Simulation summary

crystal; space group; system; theory; remark; result; measured
Nb3Bi; Pm-3n; -; DFT (PBEsol); -; bulk elastic modulus 174 GPa; -
rhombohedral ordered Si2.5Ge0.5N4; #166; -; SevenNet-0 (machine-learned potential); -; formation energy referenced to the Fd-3m phases of Ge3N4 and Si3N4 39.38 meV/atom; -
cubic ordered Zr0.75Ti0.25N; #221; -; r2SCAN meta-GGA; -; DOS near EF (about ±0.4 eV) 0.381 states/eV per atom; -
orthorhombic barium zinc oxysulfide (100); #63; film thickness 5.9 Å; revTPSS; doubtful: it includes the strain energy of another functional's geometry; specific surface energy 0.74 J m-2; -
YAg4In; F-43m; neutral In-on-Ag antisite, 24-atom cell, from the pure elements; PW91; doubtful: it includes the strain energy of another functional's geometry; E_form 1.13 eV; -
monoclinic indium germanate (110); -; film thickness 10.6 Å; optB86b-vdW; -; E_vac − E_CBM 6.11 eV; -
magnesium metagermanate ilmenite; -; -; PBE+D3; doubtful: it includes the strain energy of another functional's geometry; ΔEf -2.20 eV/atom; MgGeO3 (phase not stated): formation enthalpy -2.5046 eV/atom (298 K)
orthorhombic KNaSe; #62; -; DFT (PBE); -; "a-axis length 8.148 Å; unit-cell parameter b 4.833 Å; c-axis lattice parameter 8.797 Å; calculated density 2.705 g/cc; average nearest-neighbor distance ⟨dNN⟩ 3.086 Å; minimum interatomic distance 2.959 Å"; a = 8.063, b = 4.817, c = 8.651 Å (diffraction, on the paper's own axes)
MnP-type nickel germanide (100); -; film thickness 5.3 Å; DFT (PBE); -; DOS near EF (about ±0.2 eV) 0.628 states/eV per atom; -
orthorhombic FeCoPdNi; #47; -; DFT (PBEsol); -; "DOS near EF (about ±0.4 eV) 0.818 states/eV per atom; spin polarisation in the vicinity of the Fermi level -54.51 %; maximum local spin moment 2.850 Bohr magnetons"; -
triclinic Li4H4SeSO10; #1; -; DFT (PBEsol); -; mean S–neighbor distance (4 nearest neighbors) 1.486 Å; -
tetragonal CuSnO2; #99; 2D form, 3-layer; PBE+D3(BJ); doubtful; E_vac − EF 5.07 eV; -